DFT results

With r2SCAN meta-GGA, we obtain for SmCo4B in P6/mmm a bulk modulus of 162 GPa.

With r2SCAN+rVV10, we obtain for Ti3TeS8 in R-3m a bulk modulus of 38 GPa.

Calculations on AgBi6S9 in C2/m with r2SCAN+rVV10 yield a bulk modulus of 50 GPa.

Calculations on Sr2MnO4 in P2_1/c with r2SCAN+U yield a bulk modulus of 81 GPa. Experiment gives Sr2MnO4 (layered perovskite, I4/mmm) a bulk modulus of 129 GPa (quoted from earlier high-pressure experiment).

Calculations on Hf4ZnInC2 in P-6m2 with r2SCAN meta-GGA yield a bulk modulus of 136 GPa.

Calculations on Te3Se in C2/m with r2SCAN+rVV10 yield a bulk modulus of 51 GPa.

With r2SCAN+rVV10, we obtain for CuNiS4 in C2/c a bulk modulus of 38 GPa.

Calculations on HgCr2Se4 in Fd-3m with r2SCAN meta-GGA yield a bulk modulus of 72 GPa. Experimentally, it has a bulk modulus of 77.7 GPa (powder, high-pressure equation of state).

With r2SCAN meta-GGA, we obtain for Ca4ZnAl3 in Pmm2 a bulk modulus of 32 GPa.

Calculations on HfP2S6 in R3 with r2SCAN+rVV10 yield a bulk modulus of 22 GPa.

Calculations on cubic PbZrO3 in Pm-3m with r2SCAN meta-GGA yield a bulk modulus of 171 GPa. In experiments on PbZrO3 (orthorhombic (I), Pbam), the bulk modulus is 154 GPa (K0' fixed at 4, Birch-Murnaghan fit, X-ray diffraction).

Calculations on Hf4MnIn3 in P4/mmm with r2SCAN meta-GGA yield a bulk modulus of 104 GPa.

Calculations on AgCuSe in C2/m with r2SCAN meta-GGA yield a bulk modulus of 32 GPa.

With r2SCAN+U, we obtain for Zn2NiAsO6 in C2/c a bulk modulus of 175 GPa.

With r2SCAN+U, we obtain for Fe2P2O7 in P2_1/c a bulk modulus of 104 GPa.

Calculations on Ni3Cu2Ga in Cmmm with r2SCAN meta-GGA yield a bulk modulus of 191 GPa.

Calculations on Y2MnS4 in Cmc21 with r2SCAN meta-GGA yield a bulk modulus of 76 GPa.

Calculations on CaMg3Ni in Cmmm with r2SCAN meta-GGA yield a bulk modulus of 43 GPa.

Calculations on La3PtNTe in P21/m with r2SCAN+rVV10 yield a bulk modulus of 44 GPa.

Calculations on Mg2RhPt in P4/mmm with r2SCAN meta-GGA yield a bulk modulus of 132 GPa.

With r2SCAN+rVV10, we obtain for BaSn2Sb2 in R-3m a bulk modulus of 39 GPa.

Calculations on NaLa5S8 in I-4 with r2SCAN meta-GGA yield a bulk modulus of 67 GPa.

Calculations on LaCu2Zn in R-3m with r2SCAN meta-GGA yield a bulk modulus of 76 GPa.

Calculations on CoPO4 in Cmcm with r2SCAN+U yield a bulk modulus of 103 GPa.

Calculations on CeCu2In in Fm-3m with r2SCAN meta-GGA yield a bulk modulus of 80 GPa. Experimentally, it has a bulk modulus of 97 GPa (295 K, powder X-ray diffraction under pressure).

Calculations on ordered ZrPdCuIn0.5Al0.5 in P-4m2 with r2SCAN meta-GGA yield a bulk modulus of 145 GPa.

Calculations on Ca4Pt7Ge6 in Im-3m with r2SCAN meta-GGA yield a bulk modulus of 113 GPa.

With r2SCAN meta-GGA, we obtain for CoNi2 in C2/m a bulk modulus of 223 GPa.

Calculations on Cu3Se4 in C2/m with r2SCAN meta-GGA yield a bulk modulus of 77 GPa.

With r2SCAN+rVV10, we obtain for K3SbTe3 in P2_13 a bulk modulus of 13 GPa.

With r2SCAN meta-GGA, we obtain for CaZn3Al in I4mm a bulk modulus of 62 GPa.

With r2SCAN meta-GGA, we obtain for PdPtZn4 in C2/m a bulk modulus of 149 GPa.